Calculated properties

| compound | symmetry | system | method | remark | result | observed |
|---|---|---|---|---|---|---|
| rock-salt TlI | - | - | DFT (PBEsol) | - | ε(0) 16.9 | TlI (orthorhombic, Cmcm): static permittivity = 20.7 (293 K, at 10 kHz) |
| CuPt | P4/mmm, #123 | - | DFT (PBE) | - | mean atomic volume 13.8 Å3/atom | - |
| MoSeTe | P-3m1, #164 | +3% (0001) biaxial strain | PET-OMAD-S+D3(BJ) (machine-learned potential) | without LO-TO splitting | maximum zone-center phonon frequency (no LO-TO splitting) 320 cm-1 | - |
| FePtPdNi | R3m, #160 | +1% (10-10) biaxial strain | DFT (PBEsol) | - | strain along the (10-10) plane normal -0.827 % | - |
| InGa5As2N8 | P-42m | - | DFT (PBE) | - | DOS near EF (about ±0.4 eV) 0.150 states/eV per atom | - |
| diamond-cubic Ge | Fd-3m, #227 | - | GFN1-xTB (tight binding) | - | shear modulus (VRH average) 33.61 GPa; VRH Young's modulus 86.80 GPa; second-order elastic constant C11 104.7 GPa; second-order elastic constant C12 51.66 GPa; second-order elastic constant C44 39.40 GPa; Poisson's ratio (Hill) 0.291 | shear modulus = 53 GPa, Young's modulus = 131.6 GPa (isotropic aggregate from single-crystal elastic data), C11 = 124 GPa (diamond, 298 K, ultrasound), C12 = 47.7 GPa (diamond, single crystal), C44 = 67 GPa (cubic, single crystal, 298 K, adiabatic), Poisson's ratio = 0.28 |
| Ti2Ag | P6_3/mmc, #194 | - | DFT-LDA | - | DOS near EF (about ±0.2 eV) 1.829 states/eV per atom; largest on-site spin moment 0.000 μB | - |
| GeSiCSn | P3m1 | -2.4% uniaxial strain along [11-20], other dimensions held | DFT-LDA | - | DOS near EF (about ±0.2 eV) 0.054 states/eV per atom; E_strained − E_unstrained 7.066 meV atom⁻¹; axial stress under uniaxial loading (tensile positive) -5.332 GPa | - |
| fcc Cu | - | +3% (110) biaxial strain | DFT (PBEsol) | - | DOS near EF (about ±0.2 eV) 0.317 states/eV per atom; ⟨vF⟩ 10.60 10⁵ m/s | - |
| Pt4Na7Sb | R3, #146 | - | PET-MAD-S 1.6 (machine-learned potential) | without LO-TO splitting | maximum zone-center phonon frequency (no LO-TO splitting) 235 cm-1 | - |
| AuCu2 | P-3m1, #164 | -3% uniaxial strain parallel to [0001] | revPBE | doubtful | E_strained − E_unstrained 6.243 meV atom⁻¹ | - |
| InGaScAs3 | I4mm, #107 | - | DFT (PBE) | - | DOS near EF (about ±0.2 eV) 0.403 states/eV per atom | - |
| SnGeSSe3 | P3m1, #156 | - | PET-OMat-S+D3(BJ) (machine-learned potential) | - | softest optical mode frequency at q = 0 (negative if unstable) 27.10 cm-1 | - |
| α-PbO2-type GeO2 | - | - | r²SCAN+D3(BJ) | - | softest optical mode frequency at q = 0 (negative if unstable) 201.2 cm-1; mean clamped-ion dielectric constant 4.077; orientationally averaged refractive index in the long-wavelength limit 2.019 | GeO2 (P42/mnm): electronic permittivity = 4.4 (along c); GeO2 (amorphous): refractive index = 1.607 (at 589 nm) |
| Cr2HfTiN4 | P2/m, #10 | - | WC | - | magnetic moment 0.51 μ_B/atom | - |
| Ti2Ir3Pt3B2 | P4mm, #99 | external pressure of 6 GPa | MACE-MPA-0 (machine-learned potential) | - | mean atomic volume 14.3 Å3/atom | - |